Ag3Zn3Ge2 (Pmm2) was studied in PBEsol, where its calculated band gap equals 0.00 eV.

Within HSE06, ZrSnO4 (Cmmm, no. 65) (-2% (010) biaxial strain) is found to have a calculated band gap of 4.19 eV.

TlI (Fm-3m) (+1% biaxial strain in the (001) plane) was studied in GW (G0W0@PBE), where its calculated band gap equals 3.39 eV. In experiments on unstrained TlI (Cmcm), the band gap is 2.8 eV.

K3Sb (P63/mmc) was studied in HSE06, where its calculated band gap equals 0.96 eV. In the lab, it shows a band gap of 1.1 eV (α).

Within PBEsol, Fe2CoNi (Pmmm) (-1% uniaxial strain along [010]) is found to have a calculated band gap of 0.00 eV.

CaCdMo2O8 (I-4) (-1% biaxial strain in the (100) plane) was studied in PBEsol, where its calculated band gap equals 2.61 eV.

Within LDA, Y3GaAlN5 (Cm, no. 8) is found to have a calculated band gap of 0.85 eV.

Within HSE06, stishovite (SiO2) is found to have a calculated band gap of 7.09 eV. Measurements on it find an optical gap of 8.75 eV (single crystal, 290 K, optical absorption threshold).

Y3Sc2In3N8 (Cm, no. 8) was studied in PBE0, where its calculated band gap equals 2.90 eV.

SiC (P6_3mc, no. 186) (-1% (0001) biaxial strain) was studied in HSE06@PBE, where its calculated band gap equals 2.86 eV. Experiment gives unstrained SiC (phase not stated) a band gap of 2.86 eV (298 K, one of two polymorphs).

Within PBEsol, W3Re7 (P3m1) is found to have a calculated band gap of 0.00 eV.

A sheet of Pt3Se4S2 was studied in PBEsol, where its calculated band gap equals 1.46 eV.